Simulation summary

formula & space group & experiment & theory & result \\
\hline
La3Al2I4 & P-3m1 & - & r2SCAN meta-GGA & volume 37.3 Å³/atom \\
LuNbO3 & P21 & - & HSE06 hybrid DFT & calculated least direct gap 2.23 eV; calculated band gap with spin-orbit coupling 2.18 eV \\
LiBeP & P4/nmm & - & r2SCAN+rVV10 & shear modulus 47 GPa; Young's modulus 114 GPa \\
diiron nitride & P-3m1 & Fe2N (P-31m): volume = 9.75 Å³/atom (diffraction) & r2SCAN meta-GGA & volume 10.2 Å³/atom \\